DFT results

- 1T-NiTe₂: DFT (LDA) average volume per atom 21.4 Å3/atom [measured: volume 22.94 Å³/atom (diffraction)]
- Sr₂Fe₂OSe₂F₂ (space group I4/mmm, tetragonal), at 8 GPa: DFT (r2SCAN) average volume per atom 15.7 Å3/atom
- Ga₃Al₂P₄N (space group R3m, rhombohedral): SOGGA average volume per atom 18.3 Å3/atom
- Hf2N (space group P42/mnm): DFT-PBEsol average volume per atom 15.1 Å3/atom
- Ga₂AlP₃ (space group P3m1, trigonal): DFT-PBEsol average volume per atom 20.2 Å3/atom
- La₆Cu₃Ni (space group Amm2, orthorhombic), +0.5% uniaxial strain along [010]: DFT (r2SCAN) average volume per atom 26.8 Å3/atom
- Cd₂MgS₃ (space group Imm2, orthorhombic): DFT-PBEsol average volume per atom 24.0 Å3/atom
- GeHgSe₂ (space group R3m, rhombohedral): DFT (LDA) average volume per atom 24.5 Å3/atom
- BaMgPd₂Zn₂ (space group P3̄m1, trigonal), +1% biaxial strain in the (11-20) plane: DFT (LDA) average volume per atom 20.3 Å3/atom
- CaCl₂ (space group Fm3̄m, cubic): DFT (r2SCAN) average volume per atom 25.1 Å3/atom [measured: CaCl2 (Pnnm): volume 28.09 Å³/atom (diffraction)]
- ordered In₀.₂₅Ga₀.₂₅Al₀.₅N (space group Pmm2, orthorhombic): r²SCAN+SOC average volume per atom 11.8 Å3/atom
- GaBNSb (space group P3m1): DFT (r2SCAN) average volume per atom 15.1 Å3/atom
- NaSr₂SbO (space group P4/mmm, tetragonal): DFT-PBEsol average volume per atom 24.0 Å3/atom
- RbK₄CuO₂Te (space group P4/mmm, tetragonal): DFT-PBEsol average volume per atom 28.9 Å3/atom
- PdAuCu (space group I4mm, tetragonal): SevenNet-l3i5 (machine-learned potential) average volume per atom 15.0 Å3/atom
- Pd₇Li (space group Fm3̄m, cubic): hybrid DFT (HSE06) average volume per atom 14.6 Å3/atom
- BSi2P (space group I-42d), at 12 GPa: DFT (r2SCAN) average volume per atom 14.0 Å3/atom
- Mg₂Hf₂GeO₈ (space group C2, monoclinic): MACE-MPA-0+D3(BJ) (machine-learned potential) average volume per atom 11.9 Å3/atom
- TaNbGaB (space group Cm, monoclinic): MS-PBEl average volume per atom 15.0 Å3/atom
- CoB (space group I4₁/amd, tetragonal): DFT-PBEsol average volume per atom 7.6 Å3/atom [measured: CoB (Pnma): volume 7.86 Å³/atom (diffraction)]
- ordered Ga₀.₂₅Al₀.₇₅Sb (space group Pmm2, orthorhombic): SevenNet-l3i5 (machine-learned potential) average volume per atom 30.1 Å3/atom
- ScAlSi (space group I4₁md, tetragonal): DFT (r2SCAN) average volume per atom 18.4 Å3/atom
- Ga₅N₃Sb₂ (space group R3m, rhombohedral): hybrid DFT (HSE06) average volume per atom 17.0 Å3/atom
- AgLi₂LaP₂ (space group P3̄m1, trigonal), -3% uniaxial strain along [0001]: r²SCAN+SOC average volume per atom 17.9 Å3/atom
- H2InI3Br2 (space group P1): PBEsol+D3(BJ) average volume per atom 28.8 Å3/atom
- ordered LiSn₀.₅Ge₀.₅Se₁.₅S₀.₅ (space group Cm, monoclinic): hybrid DFT (HSE06) average volume per atom 24.1 Å3/atom
- Cd2Zn3SSe4 (space group R3m): Stillinger-Weber (force field) average volume per atom 24.1 Å3/atom
- Ba2CuO2Cl (space group R-3m): DFT-PBEsol average volume per atom 24.2 Å3/atom [measured: volume 24.99 Å³/atom (diffraction)]
- Co₄GaSn₃ (space group Pmmm, orthorhombic): PET-OMat-S (machine-learned potential) average volume per atom 14.8 Å3/atom
- WMoRhCu (space group Pmmm, orthorhombic): DFT (r2SCAN) average volume per atom 14.1 Å3/atom
- CaCuB (space group P6̄m2, hexagonal): r²SCAN+rVV10 average volume per atom 16.0 Å3/atom
- Sr₂AgAuCo₂Si₄ (space group C222, orthorhombic): DFT (r2SCAN) average volume per atom 18.2 Å3/atom